Simulation summary

| compound | symmetry | system | measured | functional | theoretical band gap [eV] |
|---|---|---|---|---|---|
| ordered Hf0.25Zr0.5Ti0.25Se2 | P-42m | - | - | GGA-PBEsol | 0.22 |
| SrCaHf2O6 | Fm-3m | - | - | HSE06 | 5.34 |
| paraelectric LiNbO3 | R-3c | +3% biaxial strain in the (0001) plane | unstrained LiNbO3 (R3c): band gap 4.0 eV (approximate value) | HSE06@PBE | 4.46 |
| In2O2Te | I4/mmm | - | - | HSEsol | 0.00 |
| Zr7C3N4 | C2/m | +0.8% biaxial strain in the (001) plane | - | GGA-PBE | 0.00 |
| CaF2 | Pmc21 | sheared by +3.38% between the [100] and [010] axes | unstrained CaF2 (Fm-3m): band gap 12.5 eV | GW (G0W0 from PBE) | 10.00 |
| CuGaCl4 | Cmmm | at a pressure of 4 GPa | - | HSE06 | 1.72 |
| ordered AlP0.5As0.25Sb0.25 | P-42m | -1.2% [110] uniaxial strain | - | B3PW91 | 1.60 |
| Li6HgO4 | P42/nmc | - | - | PBEsol+U | 1.93 |
| B1 ScN | - | - | band gap 0.9 eV | SCAN | 0.33 |
| MnFe3Co2Ni2 | Fmmm | - | - | r²SCAN | 0.00 |
| WMoSe2Te2 | P3m1 | +1.5% biaxial strain in the (0001) plane | - | rVV10 | 0.28 |
| barium monoferrite (BaFe2S4) | I4/m | +1% [100] uniaxial strain | - | GGA-PBE | 0.52 |
| GeSb2S2Te2 | R-3m | - | - | vdW-DF2 | 0.17 |
| Pb2AlNbO6 | P4/mmm | - | - | GGA-PBE | 0.93 |
| T2-MgAl2C2 | P-3m1 | +2.4% biaxial strain in the (0001) plane, other dimensions held | - | HSE06@PBE | 2.40 |
| NaH2OCl | Cmcm | at a pressure of 1.5 GPa | - | GGA-PBEsol | 5.27 |
| ordered In0.5Al0.5P | P3m1 | - | In0.5Al0.5P (zincblende random alloy, F-43m): smallest direct gap 2.6 eV (film, low-temperature optical absorption) | MS2 | 1.81 |
| SiO2 | P6222 | -1.5% [0001] uniaxial strain | unstrained SiO2 (phase not stated): band gap 9.0 eV (300 K) | r²SCAN | 6.10 |
| CrPbO4 | Cmmm | -1% biaxial strain in the (001) plane | unstrained CrPbO4 (P21/c): band gap 2.3 eV | LDA | 0.00 |
| WIn2B2 | Imm2 | +2.25% shear strain between [100] and [010] | - | GGA-PBEsol | 0.00 |
| cubic perovskite BaZrO3 | - | +0.75% [001] uniaxial strain | unstrained BaZrO3 (Pm-3m): band gap 4.93 eV (powder, diffuse reflectance) | GW (G0W0 from PBEsol) | 4.69 |
| PbSnF4 | P21 | - | PbSnF4 (fluorite, Fm-3m): band gap 3.5 eV (quenched to room temperature) | HSEsol | 4.23 |
| MgPb3ZnTe5 | Cm | - | - | r²SCAN | 0.63 |